Simulation summary

formula, space group, case, functional, remark, result, expt.
PbHg4S5, No. 139, P = 2 GPa, r2SCAN, -, length of lattice vector a 3.969 angstrom; lattice parameter c 27.44 angstrom; density 8.990 g/cc; ⟨dNN⟩ 2.702 angstrom; minimum first-shell distance around S 2.664 angstrom; distance from S to its farthest first-shell neighbor 2.841 angstrom, -
BaMgCu, No. 129, -, r2SCAN, -, length of lattice vector a 4.354 angstrom; lattice parameter c 9.607 angstrom; density 4.107 g/cc; ⟨dNN⟩ 2.949 angstrom; minimum first-shell distance around Mg 2.729 angstrom; distance from Mg to its farthest first-shell neighbor 3.078 angstrom, -
SiGe7, No. 115, P = 1.5 GPa, r2SCAN, -, length of lattice vector a 3.966 angstrom; lattice parameter c 11.19 angstrom; density 5.061 g/cc; ⟨dNN⟩ 2.422 angstrom; minimum first-shell distance around Ge 2.400 angstrom; distance from Ge to its farthest first-shell neighbor 2.438 angstrom, -
Sr2MgH6, No. 164, uniaxial [11-20] strain of -1%, HSE06, -, length of lattice vector a 5.458 angstrom; lattice parameter c 4.199 angstrom; density 3.170 g/cc; ⟨dNN⟩ 2.077 angstrom; minimum first-shell distance around H 1.937 angstrom; distance from H to its farthest first-shell neighbor 1.948 angstrom, "unstrained Sr2MgH6 (P-3m1): a = 5.561, c = 4.171 Å (293 K, powder diffraction)"
U2Rh2In, No. 127, -, PBEsol, -, length of lattice vector a 7.542 angstrom; lattice parameter c 3.478 angstrom; density 13.37 g/cc; ⟨dNN⟩ 2.768 angstrom, a = 7.553 Å (X-ray diffraction)
Ca2MgAg4Al3, No. 115, -, r2SCAN, doubtful, length of lattice vector a 4.389 angstrom; lattice parameter c 11.07 angstrom, -
Nb3Ru4In, No. 166, -, r2SCAN, -, length of lattice vector a 4.472 angstrom; lattice parameter c 22.00 angstrom; density 10.43 g/cc; ⟨dNN⟩ 2.694 angstrom; minimum first-shell distance around Nb 2.665 angstrom; distance from Nb to its farthest first-shell neighbor 3.179 angstrom, -
Hf3NbO8, P-4m2, -2.25% biaxial strain in the (001) plane, r2SCAN, -, length of lattice vector a 3.478 angstrom; lattice parameter c 10.40 angstrom; density 9.982 g/cc; ⟨dNN⟩ 2.022 angstrom; minimum first-shell distance around Hf 2.026 angstrom; distance from Hf to its farthest first-shell neighbor 2.027 angstrom, -
Ni5Si, No. 189, uniaxial [11-20] strain of +0.75%, r2SCAN, -, length of lattice vector a 4.241 angstrom; lattice parameter c 3.993 angstrom; density 8.539 g/cc; ⟨dNN⟩ 2.436 angstrom; minimum first-shell distance around Si 2.438 angstrom; distance from Si to its farthest first-shell neighbor 2.464 angstrom, -
SnPbMg2Se2Te2, No. 156, -, HSE06, -, length of lattice vector a 4.258 angstrom; lattice parameter c 16.29 angstrom; density 5.114 g/cc; ⟨dNN⟩ 2.762 angstrom; minimum first-shell distance around Mg 2.567 angstrom; distance from Mg to its farthest first-shell neighbor 2.928 angstrom, -
TiCuB, No. 164, "biaxial ε∥ = -3%, (0001) plane", r2SCAN, -, length of lattice vector a 2.896 angstrom; lattice parameter c 9.244 angstrom; density 6.045 g/cc; ⟨dNN⟩ 2.162 angstrom; minimum first-shell distance around B 1.672 angstrom; distance from B to its farthest first-shell neighbor 1.672 angstrom, -
PtNiF2, No. 166, "biaxial ε∥ = +3.6%, (0001) plane", r2SCAN+rVV10, -, length of lattice vector a 2.847 angstrom; lattice parameter c 25.26 angstrom; density 8.195 g/cc; ⟨dNN⟩ 2.191 angstrom; minimum first-shell distance around F 1.973 angstrom; distance from F to its farthest first-shell neighbor 1.973 angstrom, -
ScGaAlN3, No. 156, -, PBEsol, -, length of lattice vector a 3.023 angstrom; lattice parameter c 7.320 angstrom; density 5.266 g/cc; ⟨dNN⟩ 2.106 angstrom; minimum first-shell distance around Sc 2.182 angstrom; distance from Sc to its farthest first-shell neighbor 2.187 angstrom, -
SrCd2As2, No. 164, uniaxial [0001] strain of +1.6%, r2SCAN, -, length of lattice vector a 4.466 angstrom; lattice parameter c 7.570 angstrom; density 5.871 g/cc; ⟨dNN⟩ 2.822 angstrom; minimum first-shell distance around Sr 3.209 angstrom; distance from Sr to its farthest first-shell neighbor 3.209 angstrom, "unstrained SrCd2As2 (P-3m1): a = 4.46, c = 7.42 Å"
LuZrNO2, I212121, at 8 GPa, HSE06, -, length of lattice vector a 5.532 angstrom; cell parameter along the b axis 5.682 angstrom; lattice parameter c 7.985 angstrom; density 8.262 g/cc; ⟨dNN⟩ 2.110 angstrom; ⟨d⟩ from the Lu site to its 5 NNs 2.258 angstrom, -
Fe2Mn3Pt, No. 164, -, PBEsol, -, length of lattice vector a 4.075 angstrom; lattice parameter c 5.041 angstrom; density 10.80 g/cc; ⟨dNN⟩ 2.449 angstrom; minimum first-shell distance around Pt 2.520 angstrom; distance from Pt to its farthest first-shell neighbor 2.541 angstrom, -
Ru2Ir9Co, No. 123, "biaxial ε∥ = -2.4%, (001) plane", PBEsol, -, length of lattice vector a 3.704 angstrom; lattice parameter c 11.60 angstrom; density 20.77 g/cc; ⟨dNN⟩ 2.619 angstrom; minimum first-shell distance around Co 2.619 angstrom; distance from Co to its farthest first-shell neighbor 2.659 angstrom, -
ZnNbVO6, No. 8, uniaxial [100] strain of +2%, HSE06, -, length of lattice vector a 9.733 angstrom; cell parameter along the b axis 3.639 angstrom; lattice parameter c 6.527 angstrom; density 4.757 g/cc; ⟨dNN⟩ 1.793 angstrom; minimum first-shell distance around O 1.603 angstrom, -
Cd4MgHgSe4Te2, No. 25, P = 1.5 GPa, HSE06, -, length of lattice vector a 4.396 angstrom; cell parameter along the b axis 4.400 angstrom; lattice parameter c 18.47 angstrom; density 5.790 g/cc; ⟨dNN⟩ 2.657 angstrom; minimum first-shell distance around Cd 2.646 angstrom, -
beta-O, R-3m, -, r2SCAN+D3(BJ), doubtful, length of lattice vector a 5.346 angstrom; lattice parameter c 4.213 angstrom, "a = 3.307, c = 11.256 Å (β, rhombohedral, 28 K, hexagonal axes)"
Fe5Al6, Immm, -0.5% biaxial strain in the (010) plane, PBEsol, -, length of lattice vector a 3.971 angstrom; cell parameter along the b axis 5.930 angstrom; lattice parameter c 11.77 angstrom; density 5.286 g/cc; ⟨dNN⟩ 2.432 angstrom; minimum first-shell distance around Al 2.416 angstrom, -
Cr2Cu2SbS6, No. 12, ferromagnetic alignment, PBEsol, -, length of lattice vector a 6.257 angstrom; cell parameter along the b axis 10.76 angstrom; lattice parameter c 7.076 angstrom; density 3.974 g/cc; ⟨dNN⟩ 2.232 angstrom, -
La4As2SSe2, No. 12, uniaxial [010] strain of +1%, r2SCAN, -, length of lattice vector a 16.29 angstrom; cell parameter along the b axis 4.442 angstrom; lattice parameter c 7.454 angstrom; density 5.660 g/cc; ⟨dNN⟩ 2.961 angstrom; minimum first-shell distance around S 2.852 angstrom, -
C2F4, P21/c, at 4 GPa, HSE06+D3, -, length of lattice vector a 4.244 angstrom; cell parameter along the b axis 5.674 angstrom; lattice parameter c 5.964 angstrom; density 2.631 g/cc; ⟨dNN⟩ 1.313 angstrom; minimum first-shell distance around C 1.311 angstrom, -
MgNiGaO4, Imma, -, r2SCAN, -, length of lattice vector a 5.830 angstrom; cell parameter along the b axis 5.905 angstrom; lattice parameter c 8.023 angstrom; density 5.212 g/cc; ⟨dNN⟩ 1.894 angstrom; minimum first-shell distance around Mg 2.025 angstrom, -
orthorhombic magnesium silicon nitride, -, -, HSE06, -, length of lattice vector a 5.263 angstrom; cell parameter along the b axis 6.443 angstrom; lattice parameter c 4.978 angstrom; density 3.163 g/cc; ⟨dNN⟩ 1.819 angstrom; minimum first-shell distance around Mg 2.064 angstrom, "a = 5.282, b = 6.459, c = 4.986 Å (293 K, powder XRD, on the paper's own axes), density 3.14 g/cm³ (ceramic, 300 K)"
Sc3Hf2ZrRu3Ir3, No. 44, -, r2SCAN, -, length of lattice vector a 4.569 angstrom; cell parameter along the b axis 13.70 angstrom; lattice parameter c 6.449 angstrom; density 12.04 g/cc; ⟨dNN⟩ 2.786 angstrom; minimum first-shell distance around Sc 2.780 angstrom, -
MgCd3ZnS3Se2, No. 8, "Cm ordered phase, 42% dissimilar pairs", HSE06, -, length of lattice vector a 13.76 angstrom; cell parameter along the b axis 4.122 angstrom; lattice parameter c 10.15 angstrom; density 4.525 g/cc; ⟨dNN⟩ 2.472 angstrom, -
SrCF, C2/m, -, HSE06, -, length of lattice vector a 7.225 angstrom; cell parameter along the b axis 4.111 angstrom; lattice parameter c 7.248 angstrom; density 3.676 g/cc; ⟨dNN⟩ 2.087 angstrom; lattice parameter β (conventional cell) 95.40 °, -
Ga2Bi2Se5, No. 164, -, r2SCAN+rVV10, -, length of lattice vector a 4.048 angstrom; lattice parameter c 15.95 angstrom; density 6.986 g/cc; ⟨dNN⟩ 2.792 angstrom, -
C8H6Se2, No. 14, P = 6 GPa, r2SCAN+D3(BJ), -, length of lattice vector a 8.963 angstrom; cell parameter along the b axis 5.206 angstrom; lattice parameter c 7.116 angstrom; density 2.820 g/cc; ⟨dNN⟩ 1.210 angstrom; minimum first-shell distance around C 1.073 angstrom, -
Y3IrAl3SnGe, No. 174, -, r2SCAN, -, length of lattice vector a 7.113 angstrom; lattice parameter c 4.262 angstrom; density 6.503 g/cc; ⟨dNN⟩ 2.774 angstrom; minimum first-shell distance around Ge 2.831 angstrom; distance from Ge to its farthest first-shell neighbor 2.991 angstrom, -